First-principles data

[HSE06+D3(BJ)-ATM] N2OTiZr in Cc, -2% (001) biaxial strain: calculated smallest direct gap = 3.061 eV
[HSE06 hybrid DFT] BrCrS, 2D slab, uniaxial strain ε_yy = +1.2%, y in-plane and ⊥ shortest lattice vector: calculated band gap = 1.71 eV
[DFT (PBEsol)] cubic BaF2 in Fm-3m (remark: without LO-TO splitting): highest zone-center phonon frequency = 243 cm-1; vs measured: highest zone-centre phonon = 240.9 cm⁻¹ (fluorite, single crystal, 300 K, Raman spectroscopy)
[AM05] cubic perovskite BaMoO3 in Pm-3m, +3% biaxial strain in the (110) plane: density of states within about 0.2 eV of the Fermi level = 0.390 states/eV per atom
[HSE03] Pt2SSe3, 2D slab, lattice parameters set to Ge2SSe3 values: calculated band gap = 1.59 eV
[DFT (PBEsol)] LiO3W in Pm-3m: lattice constant a = 3.866 Å, density = 6.861 g/cm³, mean distance to the nearest neighbour = 2.093 Å
[DFT (PBE)] N3W4 in I4/mmm, P = 4 GPa: density of states within about 0.2 eV of the Fermi level = 0.690 states/eV per atom
[rev-vdW-DF2] TiReTe4 in P-6m2, at 2 GPa (remark: doubtful): largest spin moment on one atom = 0.144 μB
[DFT (PBEsol)] Al2GaO6Sc in R3: calculated band gap = 4.69 eV
[DFT (PBE)] CoMgO2 in Cm: calculated band gap = 0.28 eV
[DFT (PBEsol)] bracewellite (CrHO2): largest spin moment on one atom = 2.733 μB
[DFT (PBEsol)] O6Pb2ScTa in Pmm2: mean electron effective mass = 0.32 m_e